Calculated properties

compound; symmetry; case; observed; method; remark; result
tetragonal SnInLa4Si4; P4/m; -; -; SevenNet-0 (machine-learned potential); without LO-TO splitting; maximum zone-center phonon frequency (no LO-TO splitting) 353 1/cm
cubic cesium sodium yttrium fluoride; Fm-3m; -; -; rev-vdW-DF2; -; m_e* 0.44 mₑ
KNa2AgO2; I4mm; -; -; PBE+D3; -; frequency of the lowest Γ-point optical mode (negative values denote imaginary frequencies) 92.21 1/cm
trigonal InScN2; P3m1; +1.5% biaxial strain in the (0001) plane; -; GW (G0W0 from PBE); -; calculated energy gap 2.03 eV
trigonal CuAgIrPt; P3m1; -; -; DFT-LDA; -; "density of states within about 0.2 eV of the Fermi energy 1.196 states/eV per atom; ⟨v_F⟩ 2.863 10⁵ m/s; maximum atom-resolved spin moment 0.000 μB"
YScTa2O8; P2; -; -; DFT (PBEsol); -; calculated direct band gap 4.172 eV
CdHgSTe; P3m1; +0.5% uniaxial strain along [0001]; -; SevenNet-0+D3(BJ) (machine-learned potential); -; frequency of the lowest Γ-point optical mode (negative values denote imaginary frequencies) 22.38 1/cm
Dy5V3C; Cmcm; -; -; DFT (PBE); -; volume per atom 23.6 A^3/atom
orthorhombic GeSi2O6; C222; -; -; DFT (PBE); -; E_form -2.37 eV/atom
monoclinic AlIn2Cu3O6; C2/m; -; -; DFT (PBEsol); -; volume per atom 12.4 A^3/atom
monoclinic silicon(IV) oxide; C2/m; -; SiO2 (P3121): volume 12.58 Å³/atom (diffraction); BKS (force field); -; volume per atom 8.7 A^3/atom
KLaRu2O6; Amm2; +3.6% biaxial strain in the (001) plane; -; r2SCAN meta-GGA; -; "strain energy E_s 33.49 meV per atom; half-trace of the in-plane stress tensor (compression negative) 11.77 GPa"